DFT results

PBE gives a neutral Ti vacancy in TiNiSi2 in Pmmn (32-atom cell, from the pure elements) (remark: doubtful: it includes the strain energy of another functional's geometry) a defect formation enthalpy ΔH_f of 1.50 eV.

PBE predicts that the SiWO4 (100) surface in Cmmm (9.5 Å thick film) (remark: doubtful: it includes the strain energy of another functional's geometry) has a γ_surf of 1.49 J/m2.

HSE06@PBE gives MoWSe4 in C2/m a calculated E_g (direct) of 1.667 eV. When MoWSe4 (alloy, P63/mmc) is measured, the smallest direct gap is 1.56 eV (optical absorption at room temperature).

vdW-DF-C09 gives Al2Ta3Ti3C4 in P3m1 (remark: doubtful: it includes the strain energy of another functional's geometry) an enthalpy of formation of -0.81 eV per atom.

PBEsol gives W3ZrO8 in P1 an average bond length from W to its 7 closest atoms of 2.071 angstrom.

LDA predicts that W2S3Se in Pmn21 has a calculated E_g (direct) of 1.192 eV.

r2SCAN gives the (110) surface of IrRhAl2 in P4/mmm (8.4 Å film) an average nearest-neighbor distance ⟨d_NN⟩ of 2.537 angstrom, a slab thickness between the outermost nuclei of 6.478 angstrom and a separation of the closest pair of atoms of 2.498 angstrom.

PBEsol gives a neutral missing ruthenium atom (V_{Ru}) in AlCuRuNb in Pmmm (supercell size: 32 atoms) a DOS near E_F (about ±0.4 eV) of 0.600 states/eV per atom.

r²SCAN+D3(BJ) predicts that the hcp Lu (0001) surface (8.0 Å thick film) has a work function φ of 3.38 eV. When Lu (P63/mmc) is measured, the work function is 3.14 eV (thermionic).

PBE+D3(BJ) gives WMoTe4 in Pmn21 a DOS near E_F (about ±0.4 eV) of 0.329 states/eV per atom.

LDA predicts that a 2D sheet of ZnTa2S4 in P-3m1 (1 ML) has an ionization potential of 5.64 eV.

PBEsol gives the AlGa3N2P2 (010) surface in Cm (7.0 Å thick film) a γ_surf of 0.90 J/m2.

r2SCAN predicts that WTaGe2Si2 in F222 has a calculated E_g of 0.00 eV.

PET-OMat-S (machine-learned potential) gives a neutral missing nitrogen atom (V_{N}) (next to 2 Ge and 1 Si) in Si3Ge3N8 in R3 (28-site supercell, all Δμ = 0 relative to the elemental phases) a defect formation enthalpy ΔH_f of 2.83 eV.

PBE0@PBE gives a sheet of BN in P-6m2 (3 layers) a calculated E_g of 6.44 eV. Measurements on BN (P-6m2) find an optical gap of 5.83 eV (film, 1 layer, UV-vis absorption).

PBE predicts that a (001) thin film of Sn4Au (about 10 Å thick, with indium in place of the outermost tin) has a DOS near E_F (about ±0.2 eV) of 0.436 states/eV per atom.